Calculated properties

wurtzite cadmium telluride (P6_3mc), +3% biaxial strain parallel to (11-20) / Stillinger-Weber (force field) / energy relative to the unstrained structure 10.28 meV atom⁻¹ / ⟨σ∥⟩ (tension positive) 1.557 GPa
BrF2K (R-3m) / r2SCAN-L / volume 24 Å³/atom
Al5As2Ga2Sb5 (R3m), -1.2% strain applied along the [0001] axis / PET-OMat-S (machine-learned potential) / energy relative to the unstrained structure 1.271 meV atom⁻¹ / σ (uniaxial, tension positive) -1.183 GPa
cobalt monoboride (Pnma), +1.5% biaxial strain parallel to (010) / TM / volume 8 Å³/atom; vs expt.: unstrained CoB (Pnma): volume = 7.86 Å³/atom (diffraction)
PdPt2Sb2 (R-3m), +1% strain applied along the [1-100] axis / PBEsol (remark: without LO-TO splitting) / highest optical phonon frequency at Γ 189 1/cm
In2O2Sr2Te3 (C2/m), lattice fixed to that of Sr2Bi2O2Te3 / HSE06 / calculated E_gap 0.9 eV
strontium aluminum niobate (I4/m) / MS1 (remark: doubtful) / formation enthalpy -3.1 eV per atom
BiLiTe2 (R-3m) / mBJ / effective mass of electrons 0.20 m₀
HfScY (I4mm) / r2SCAN (remark: doubtful) / resistivity ρ at 300 K 145 micro-ohm cm
ScIn4N5 (I4/m) / HSE06 / frequency of the lowest Γ-point optical mode (negative values denote imaginary frequencies) 142.0 1/cm
FeCu4S4 (I-42m), at 1.5 GPa / r2SCAN+rVV10 / magnetic moment per atom 0.4 Bohr magnetons per atom
Zr2Nb2Cu (I4/mmm) / PBEsol / frequency of the lowest Γ-point optical mode (negative values denote imaginary frequencies) 86.68 1/cm / 300 K lattice-scattering resistivity in the basal plane 31.70 micro-ohm cm / phonon-limited electrical resistivity ρc at room temperature 76.78 micro-ohm cm / e-ph coupling constant 0.798 / mean free path le of conduction electrons at room temperature 2.526 nm
Na2SbScTe4 (P2/m) / r2SCAN / formation enthalpy -1.0 eV per atom
GaLi2Mg2O6Tl (C2) / HSE06 / calculated E_gap 3.2 eV
Au5V (P2/m), +0.75% biaxial strain parallel to (001) / SevenNet-l3i5 (machine-learned potential) / volume 18 Å³/atom
K2MgH3F (Immm), at 1.5 GPa / PET-MAD-S 1.6+D3(BJ) (machine-learned potential) / volume 14 Å³/atom